Simulation summary

compound & space group & system & method & remark & result & measured \\
\hline
Ba3SrC8 & C2 & - & r2SCAN+D3(BJ)-ATM & doubtful: it includes the strain energy of another functional's geometry & alloy formation enthalpy from the C2/c parent compounds BaC$_{2}$ and SrC$_{2}$ 4.299 meV per atom & - \\
KHBr$_{2}$ & P6$_{3}$/mmc, No. 194 & - & PBEsol & - & elastic stiffness constant C$_{33}$ 20.64 GPa; elastic stiffness constant C$_{44}$ 1.08 GPa; ν$_{VRH}$ 0.416; polycrystalline P-wave velocity 2.323 km s⁻¹; isotropic aggregate V$_{S}$ 0.879 km s⁻¹; elastic-constant Debye temperature T$_{D}$ 90.07 K & - \\
SnIn$_{3}$Ba$_{2}$ & Cm, No. 8 & - & r2SCAN & - & average Ba-site bond length (16 nearest neighbors) 3.938 angstrom & - \\
Sr$_{3}$SiO$_{5}$ (tristrontium silicate) & P$\bar{4}$3m, No. 215 & cell parameters taken from Ba$_{3}$SiO$_{5}$ & HSE06 & - & calculated energy gap 4.11 eV & - \\
Al$_{2}$Y$_{3}$La$_{3}$C$_{2}$ & Fmmm, No. 69 & - & PET-OMat-S (machine-learned potential) & - & bulk modulus 62 GPa & - \\
Sr$_{3}$STe$_{2}$ & P$\bar{3}$m1, No. 164 & - & PBEsol on HSE06 bands+SOC & - & one-third of the trace of the electron mobility tensor at room temperature 57.05 cm²/(V s); basal-plane component of the electron mobility tensor at room temperature 57.69 cm²/(V s); c-axis electron mobility μ$_{n}$ (300 K) 55.77 cm²/(V s); hole mobility μ$_{h}$ at room temperature (averaged over directions) 40.76 cm²/(V s); hole drift mobility μ$_{p}$ (⊥ c, T = 300 K) 50.55 cm²/(V s); out-of-plane (c-axis) hole mobility at room temperature 21.20 cm²/(V s) & - \\
PbTa$_{2}$O$_{6}$ (lead metatantalate) & P4/mmm, No. 123 & - & LDA & without LO-TO splitting & highest Γ-point phonon frequency 897 cm^-1 & - \\
CdSrCs$_{2}$Cl$_{6}$ & Fm$\bar{3}$m, No. 225 & +0.8% equibiaxial strain in (110) & r2SCAN+D4 & without LO-TO splitting & highest Γ-point phonon frequency 284 cm^-1 & - \\
NaCdCl3 & Pm-3m & - & HSE06 & - & calculated min. direct gap 4.249 eV & - \\
Sc2Se2Te & Immm & +1.5% biaxial strain in the (100) plane & HSE06 & - & calculated energy gap 1.45 eV & - \\
Hf2SnS2Se4 & P3m1 & - & HISS & - & calculated energy gap 1.35 eV & - \\
InPt$_{2}$W & P4/mmm, No. 123 & - & HSE06 & - & formation energy per atom -0.31 eV/atom & - \\
HfTi2O6 & Cm & - & TPSSh & - & calculated energy gap 3.41 eV & - \\
CsCl-type AlPd & - & strained +1.12% in shear between [110] and [001] & AM05 & - & lowest zone-centre optic mode frequency (negative when imaginary) 236.9 cm^-1 & - \\
LiO (lithium peroxide) & P4$_{2}$/mnm, No. 136 & uniaxial strain ε = -0.8% along [100] & PET-OMat-S (machine-learned potential) & without LO-TO splitting & highest Γ-point phonon frequency 841 cm^-1 & unstrained LiO (P63/mmc): highest zone-centre phonon = 790 cm⁻¹ (powder, Raman) \\
PtHfS$_{3}$Te & P3m1, No. 156 & - & HSE06+D3(BJ) & - & calculated energy gap 0.49 eV & - \\
GaIn$_{4}$AsSb$_{4}$ & R3m, No. 160 & 3 GPa & PBEsol & - & electronic DOS in a window of about ±0.2 eV centered on the Fermi energy 0.043 states/eV per atom & - \\
KTe (dipotassium ditelluride) & Pbam, No. 55 & -2.4% equibiaxial strain in (001) & HSE06 & - & calculated energy gap 1.59 eV & - \\
InMgTlI$_{2}$Br$_{4}$ & C2, No. 5 & - & PBEsol & without LO-TO splitting & highest Γ-point phonon frequency 237 cm^-1 & - \\
Ga$_{3}$Al$_{3}$Ru$_{2}$Mn$_{4}$ & I4/mmm, No. 139 & - & r2SCAN & - & formation energy per atom -0.34 eV/atom & - \\
Al$_{2}$Ga$_{4}$As$_{3}$P$_{3}$ & P3m1, No. 156 & - & HISS & - & calculated energy gap 2.19 eV & - \\
MoWTaAg & Pm, No. 6 & - & TM & - & electronic DOS in a window of about ±0.2 eV centered on the Fermi energy 0.808 states/eV per atom; mean Fermi velocity ⟨v$_{F}$⟩ 3.360 10⁵ m/s & - \\
WMoC2 & Amm2 & - & PBEsol & - & electron-phonon resistivity at 300 K 9.3 micro-ohm cm & - \\
BaB$_{2}$GeO$_{6}$ & R$\bar{3}$, No. 148 & - & HSE06 & - & calculated energy gap 6.15 eV & - \\